Simulation summary

Compound & Space group & Case & Theory & Remark & Result & experiment \\
\hline
BaNi & P63/mmc & - & optB86b-vdW & - & computed band gap 0.00 eV & - \\
magnesium oxide & - & ε$_{biax}$ = +1.2% in the (110) plane & vdW-DF-cx & - & volume 9.9 Å³/atom & unstrained MgO (Fm-3m): volume = 9.33 Å³/atom (298 K, diffraction) \\
Mn3AgAs & P-4m2 & - & PBEsol+DMFT & - & computed band gap 0.00 eV & - \\
GeSe2 & Fdd2 & - & DFT-PBEsol & - & mean electronic relative permittivity 8.150; long-wavelength refractive index (mean over directions) 2.855 & GeSe2 (phase not stated): refractive index = 2.65 (at 589 nm, least principal value) \\
β-Ga2Se3 & Cc & +4.5% biaxial strain in the (010) plane & DFT-PBEsol & - & lowest optical phonon at the zone centre (negative if imaginary) 48.61 cm⁻¹ & - \\
GeGaSbSe & P3m1 & - & SevenNet-0+D3(BJ) (machine-learned potential) & without LO-TO splitting & highest zone-center phonon 265 cm-1 & - \\
P$_3$S$_3$O$_2$ & I4/mmm, tetragonal & - & vdW-DF & doubtful: it includes the strain energy of another functional's geometry & formation energy -0.22 eV/atom & - \\
MoNiAl & P-6m2 & - & SevenNet-0 (machine-learned potential) & - & elastic constant C44 57.99 GPa; Poisson's ratio (Hill average) 0.359; longitudinal speed of sound in a polycrystal 6.443 km/s; transverse speed of sound in a polycrystal 3.021 km/s; elastic Debye temperature 422.1 K & - \\
Hf$_3$C & Immm, orthorhombic & - & DFT-HSE06 & - & density of states within about 0.2 eV of the Fermi level 0.549 states/eV per atom; mean Fermi velocity 4.462 10⁵ m/s & - \\
Ti₈CuRuRh₂ & I4/mmm, no. 139 & - & SOGGA11 & - & volume 15.9 Å³/atom & - \\
zincblende cadmium oxide & - & pressure: 12 GPa & DFT-PBEsol & without LO-TO splitting & highest zone-center phonon 405 cm-1 & CdO (rocksalt, Fm-3m) at ambient pressure: highest zone-centre phonon = 262 cm⁻¹ (infrared measurements) \\
CdHgZn3S3Te2 & Cm & - & DFT-PBEsol & - & formation energy -0.49 eV/atom & - \\
Ge₃SSeTe & Cm, no. 8 & - & SOGGA11-X & - & computed smallest direct gap 1.910 eV & - \\
TiSnGe₂O₈ & Imm2, no. 44 & - & PET-MAD-S 1.6 (machine-learned potential) & - & volume 10.3 Å³/atom & - \\
Al$_2$PbBr$_6$ & R3, rhombohedral & - & rVV10 & - & formation energy -1.20 eV/atom & - \\
Ti$_2$NiPd & P4mm, tetragonal & - & DFT-HSE06 & - & lowest optical phonon at the zone centre (negative if imaginary) 134.8 cm⁻¹ & - \\
Au$_2$Al$_2$SeS$_3$ & Pm, monoclinic & - & HSE06+D3 & - & computed band gap 2.40 eV & - \\
CoNiP & P4/nmm, tetragonal & - & DFT (LDA) & without LO-TO splitting & highest zone-center phonon 513 cm-1 & - \\
β1-Cu$_3$Al & - & +2% biaxial strain in (111), no Poisson relaxation & DFT-r2SCAN & - & mean distance to the nearest neighbour 2.504 Å; shortest distance from Cu to its first shell of neighbours 2.503 Å; longest distance from Cu to its first shell of neighbours 2.549 Å & - \\
TiPtGe & P-6m2, hexagonal & - & DFT-r2SCAN & - & resistivity times mean free path, ρλ (in the basal plane) 31.14 10⁻¹⁶ Ω m²; resistivity times mean free path, ρλ (along c) 14.58 10⁻¹⁶ Ω m² & - \\
Ti$_2$SSe$_3$ & Pm, monoclinic & - & DFT-r2SCAN & - & density of states within about 0.2 eV of the Fermi level 0.192 states/eV per atom & - \\
Ca$_2$IrInN & P4/mmm, tetragonal & - & r²SCAN+SOC & - & density of states within about 0.4 eV of the Fermi level 0.451 states/eV per atom & - \\
Sr2RuGa & R3m & at 4.5 GPa & DFT (LDA) & doubtful: it relaxed to a cell whose proportions differ from the given one's by over 8% & density of states within about 0.2 eV of the Fermi level 0.866 states/eV per atom; mean Fermi velocity 2.747 10⁵ m/s & - \\
Sn$_2$GeSi$_7$ & R3m, rhombohedral & - & vdW-DF2 & doubtful: the gap is so narrow that the bands may be inverted & hole mass (harmonic mean over directions) 0.150 m_e & - \\